[PET-OMAD-S (machine-learned potential)] delafossite CuRhO2 [R-3m]: bulk elastic modulus = 178 GPa
[AM05] rutile SnO2 [P42/mnm], +1% uniaxial strain along [001]: ΔE vs. the undeformed cell = 1.035 meV atom⁻¹, applied uniaxial stress (σ > 0 for tension) = 2.625 GPa
[DFT (r2SCAN)] fluorite-type SrCl2 [Fm-3m]: V/N = 28.5 Å^3/atom [expt.: volume 28.30 Å³/atom (diffraction)]
[DFT (r2SCAN)] WTiN [No. 109] (remark: without LO-TO splitting): highest-frequency Γ mode without LO–TO splitting = 633 cm-1
[DFT (PBEsol)] AgTlY2 [No. 225]: calculated density = 8.246 g/cm^3, mean nearest-neighbor separation = 3.176 Å, lattice constant a = 7.335 Å, average distance from Tl to its 8 nearest neighbors = 3.176 Å, average distance from Ag to its 8 nearest neighbors = 3.176 Å
[MACE-MPA-0 (machine-learned potential)] AlAg3 [No. 225]: ΔEf = -0.04 eV atom⁻¹
[GFN1-xTB (tight binding)] diamond cubic Si: V/N = 22.0 Å^3/atom [expt.: volume 20.02 Å³/atom (diffraction)]
[DFT (PBE)] C15 V2Ta [No. 227], at 2 GPa: V/N = 15.0 Å^3/atom [expt.: V2Ta (Fd-3m) at ambient pressure: volume 15.29 Å³/atom (diffraction)]
[HSE06@PBE] InAl2N3 [I-4m2]: calculated lowest direct band-gap energy E_dir = 2.910 eV
[PBE0] zinc blende AlSb: calculated lowest direct band-gap energy E_dir = 3.085 eV [expt.: smallest direct gap 2.2 eV (Gamma-point gap)]
[GW (G₀W₀@PBE)] fluorite CdF2 [No. 225]: calculated lowest direct band-gap energy E_dir = 6.339 eV [expt.: smallest direct gap 8.4 eV]
[DFT (PBEsol)] wurtzite ZnS, -3% uniaxial strain along [0001]: V/N = 19.0 Å^3/atom [expt.: unstrained ZnS (P63mc): volume 19.81 Å³/atom (diffraction)]
[PET-OMAD-S (machine-learned potential)] MgPb2S2Se [I4/mmm]: lowest zone-centre optic mode frequency (negative when imaginary) = 33.20 cm-1
[DFT (PBEsol)] chalcopyrite InAgS2: arithmetic mean of the Voigt and Reuss shear moduli = 16.27 GPa, modulus of elasticity (Hill average) = 44.93 GPa, single-crystal elastic constant C11 = 75.47 GPa, single-crystal elastic constant C12 = 57.15 GPa, single-crystal elastic constant C13 = 56.77 GPa
[DFT (PBEsol)] LiCoTe2 [R-3m]: bulk elastic modulus = 45 GPa
[DFT (r2SCAN)] rock-salt SrSe [Fm-3m], +3% biaxial strain in the (001) plane: V/N = 32.5 Å^3/atom [expt.: unstrained SrSe (Fm-3m): volume 30.23 Å³/atom (diffraction)]
[HSE06@PBE] LuNaS2 [No. 12]: calculated E_gap = 3.29 eV
[DFT (PBEsol)] zinc blende GaN: arithmetic mean of the Voigt and Reuss shear moduli = 105.2 GPa, modulus of elasticity (Hill average) = 266.0 GPa, single-crystal elastic constant C11 = 270.0 GPa, single-crystal elastic constant C12 = 147.1 GPa, single-crystal elastic constant C44 = 150.8 GPa [expt.: C11 285 GPa (4.7 K, picosecond acoustics); GaN (F-43m): Young's modulus 293 GPa (film, Berkovich nanoindentation), C12 149 GPa (film, 515 nm, 295 K, surface Brillouin scattering), C44 157.7 GPa (film, 515 nm, 295 K, surface Brillouin scattering); GaN (wurtzite, P63mc): shear modulus 121 GPa (single crystal, indentation)]
[PET-OMAD-S (machine-learned potential)] InGaN2 [I-42d]: V/N = 13.3 Å^3/atom
[DFT (PBE)] hexagonal LaBr3 [No. 176]: V/N = 32.3 Å^3/atom [expt.: volume 30.98 Å³/atom (diffraction)]
[MACE-MPA-0 (machine-learned potential)] SiGe [No. 187], +3.6% biaxial strain in the (0001) plane, other dimensions held: ΔE vs. the undeformed cell = 31.27 meV atom⁻¹, half-trace of the in-plane stress tensor (compression negative) = 5.746 GPa
[DFT (PBEsol)] AlAg2Li [No. 225]: V/N = 15.1 Å^3/atom [expt.: volume 15.74 Å³/atom (diffraction)]
[PBE+D3(BJ)] 1T-SnS2, +1% biaxial strain in the (0001) plane: electron effective mass = 0.38 m_0
[DFT (PBEsol)] Li [No. 229], -2.25% biaxial strain in the (111) plane: lattice constant a = 3.398 Å, calculated density = 0.588 g/cm^3, mean nearest-neighbor separation = 2.919 Å, smallest first-neighbour distance of lithium = 2.919 Å, longest center-to-vertex distance in the Li coordination polyhedron = 3.014 Å, perpendicular strain ε⊥ along the (111) normal = 1.330 % [expt.: unstrained Li (Im-3m): a = 3.509 Å (298 K, isotopically 7Li), density 0.534 g/cm³ (specific gravity)]
[DFT-LDA] Al2HgC2 [No. 164]: calculated E_gap = 0.00 eV
[DFT (PBEsol)] NbTaC2 [No. 115]: lowest zone-centre optic mode frequency (negative when imaginary) = 128.2 cm-1, ρph(300 K) in the ab plane = 20.19 μΩ-cm, phonon-limited resistivity along the c axis at room temperature = 21.50 μΩ-cm, dimensionless electron–phonon coupling λel-ph = 0.611, mean free path of electrons at room temperature = 5.543 nm
[DFT (PBEsol)] A15 V3Ge: calculated density = 7.190 g/cm^3, mean nearest-neighbor separation = 2.422 Å, lattice constant a = 4.705 Å, Ge-site bond length averaged over the 12 nearest neighbours = 2.630 Å [expt.: a = 4.76 Å (beta-W type (A15))]
[PET-OMat-S (machine-learned potential)] YKS2 [No. 166]: V/N = 26.2 Å^3/atom [expt.: volume 25.54 Å³/atom (293 K, diffraction)]
[DFT-LDA] LuPd2Sn [Fm-3m]: ΔEf = -0.90 eV atom⁻¹
[DFT (PBEsol)] Ga2NP [No. 156], on the lattice of Al2NP: mean nearest-neighbor separation = 2.042 Å, average distance from the Ga site to its first coordination shell = 2.032 Å
[DFT (PBEsol)] Nb2Ru3Ti [No. 164] (remark: without LO-TO splitting): highest-frequency Γ mode without LO–TO splitting = 217 cm-1
[DFT (PBEsol)] Pd2Hf [No. 139]: DOS near EF (about ±0.2 eV) = 0.622 states/eV per atom, mean Fermi speed = 4.294 10⁵ m/s, arithmetic mean of the Voigt and Reuss shear moduli = 42.51 GPa, modulus of elasticity (Hill average) = 118.3 GPa, single-crystal elastic constant C11 = 206.1 GPa, single-crystal elastic constant C12 = 195.9 GPa